First-principles data

Task: estimate the DFT (PBEsol) result for HfSnSiGeO₈ in I4̄m2.
Answer: ε∞ (isotropic average) 4.205, directionally averaged long-wavelength refractive index 2.051 and birefringence (ne − no) 0.083

Q: What does DFT (r2SCAN) give for NaNbO3 in R3c?
A: The ε∞ (isotropic average) is 4.773, the directionally averaged long-wavelength refractive index is 2.185 and the birefringence (ne − no) is -0.080.

Task: estimate the DFT (PBEsol) result for SrBi2O6 in P-31m.
Answer: ε∞ (isotropic average) 4.468 and directionally averaged long-wavelength refractive index 2.114

Task: estimate the DFT (PBEsol) result for defect chalcopyrite cadmium indium selenide in I4̄ (remark: doubtful).
Answer: ε∞ (isotropic average) 8.142 and directionally averaged long-wavelength refractive index 2.853

Task: estimate the DFT-LDA result for ordered Sc₀.₅In₀.₅N in Pmmn.
Answer: ε∞ (isotropic average) 9.115 and directionally averaged long-wavelength refractive index 3.019

Task: estimate the DFT (PBEsol) result for rocksalt strontium sulfide in Fm3̄m.
Answer: ε∞ (isotropic average) 4.848, directionally averaged long-wavelength refractive index 2.202 and birefringence (ne − no) 0.000
Experiment gives it an electronic permittivity of 4.36 (rock-salt) and a refractive index of 2.107 (at 589 nm, tabulated sodium D-line value).

Q: What does PBE+D3(BJ) give for In3GaS4 in P3m1 (remark: doubtful)?
A: The ε∞ (isotropic average) is 6.936 and the directionally averaged long-wavelength refractive index is 2.634.

Task: estimate the DFT (PBE) result for ordered Na₀.₅Li₀.₅ScF₄ in P2/m.
Answer: ε∞ (isotropic average) 2.426 and directionally averaged long-wavelength refractive index 1.558

Q: What does DFT (PBEsol) give for rubidium germanium chloride in P2₁/m?
A: The ε∞ (isotropic average) is 3.138 and the directionally averaged long-wavelength refractive index is 1.771.

Q: What does DFT (PBEsol) give for ordered Sr₀.₅Ca₀.₅TiO₃ in Fm3̄m?
A: The ε∞ (isotropic average) is 6.340.

Q: What does DFT (PBEsol) give for zirconium silicate in P2?
A: The ε∞ (isotropic average) is 2.909 and the directionally averaged long-wavelength refractive index is 1.706.
Experiment gives ZrSiO4 (phase not stated) an electronic permittivity of 3.8 (from refractive index squared). Experiment gives ZrSiO4 (zircon, I41/amd) a refractive index of 1.923 (at 589.3 nm, 293 K).

Q: What does DFT (PBEsol) give for YScAlInN₄ in Pmm2?
A: The ε∞ (isotropic average) is 8.595 and the directionally averaged long-wavelength refractive index is 2.932.

Q: What does DFT (PBEsol) give for YScInN₃ in I4mm (remark: doubtful)?
A: The ε∞ (isotropic average) is 10.70 and the directionally averaged long-wavelength refractive index is 3.271.

Task: estimate the DFT (PBEsol) result for Sc₂InN₃ in P2₁/m (remark: doubtful).
Answer: ε∞ (isotropic average) 9.355

Q: What does DFT (PBEsol) give for InGa3O6 in R3?
A: The ε∞ (isotropic average) is 4.581, the directionally averaged long-wavelength refractive index is 2.140 and the birefringence (ne − no) is -0.038.

Task: estimate the DFT (PBEsol) result for CaZnC2O6 in R-3.
Answer: ε∞ (isotropic average) 3.111, directionally averaged long-wavelength refractive index 1.764 and birefringence (ne − no) -0.226
As measured, CaZnC2O6 (R-3) has a refractive index of 1.55 (minrecordite, at 589 nm, along c).

Q: What does DFT (PBEsol) give for Ga₃BP₄ in P4̄3m (remark: doubtful)?
A: The ε∞ (isotropic average) is 11.16 and the directionally averaged long-wavelength refractive index is 3.341.

Q: What does DFT (PBE) give for NaLiPtH₄ in I4̄m2?
A: The ε∞ (isotropic average) is 3.885 and the directionally averaged long-wavelength refractive index is 1.971.

Q: What does DFT (PBE) give for ordered Cd₀.₇₅Zn₀.₂₅Se in Pmm2 (remark: doubtful)?
A: The ε∞ (isotropic average) is 8.672.

Task: estimate the DFT (PBEsol) result for SbAsTa₂O₈ in P1.
Answer: ε∞ (isotropic average) 5.755 and directionally averaged long-wavelength refractive index 2.399

Q: What does DFT (PBEsol) give for Na₂MgS₂ in P4̄m2?
A: The ε∞ (isotropic average) is 3.481, the directionally averaged long-wavelength refractive index is 1.866 and the birefringence (ne − no) is -0.099.

Q: What does PBE+D3(BJ) give for Sn₃ZnO₄ in I4mm?
A: The ε∞ (isotropic average) is 7.465.

Task: estimate the PBE+D3(BJ) result for ordered AlTe₀.₅Se₀.₅ in P6̄m2 (remark: doubtful).
Answer: ε∞ (isotropic average) 7.639

Q: What does DFT (PBEsol) give for ordered Mg₀.₂₅Hg₀.₂₅Zn₀.₅S in P3m1 (remark: doubtful)?
A: The ε∞ (isotropic average) is 6.299 and the directionally averaged long-wavelength refractive index is 2.510.

Q: What does DFT (PBEsol) give for GeSiN₂O in P2₁?
A: The ε∞ (isotropic average) is 3.709.

Q: What does DFT (PBEsol) give for Cs₂FI in P4/mbm?
A: The ε∞ (isotropic average) is 2.867, the directionally averaged long-wavelength refractive index is 1.693 and the birefringence (ne − no) is 0.073.

Q: What does DFT (PBEsol) give for AlInO₃ in R3c?
A: The ε∞ (isotropic average) is 4.213, the directionally averaged long-wavelength refractive index is 2.053 and the birefringence (ne − no) is -0.064.

Task: estimate the DFT (PBE) result for Ca₆N₂SbAs in Fm3̄m (remark: doubtful).
Answer: ε∞ (isotropic average) 10.51

Task: estimate the DFT-LDA result for AlBP₂ in P4̄m2 (remark: doubtful).
Answer: ε∞ (isotropic average) 10.18 and directionally averaged long-wavelength refractive index 3.191

Task: estimate the DFT (PBE) result for ordered Zr₀.₅Ti₀.₅O₂ in P2/c.
Answer: ε∞ (isotropic average) 5.435 and directionally averaged long-wavelength refractive index 2.331
Experiment gives Zr0.5Ti0.5O2 (Pbcn) a refractive index of 2.2 (film, at 500 nm).

Task: estimate the DFT (PBEsol) result for InGaAlP₃ in P3m1 (remark: doubtful).
Answer: ε∞ (isotropic average) 10.05

Task: estimate the DFT (PBEsol) result for Sc₂Ga₃AlN₆ in P3m1.
Answer: ε∞ (isotropic average) 8.588 and directionally averaged long-wavelength refractive index 2.931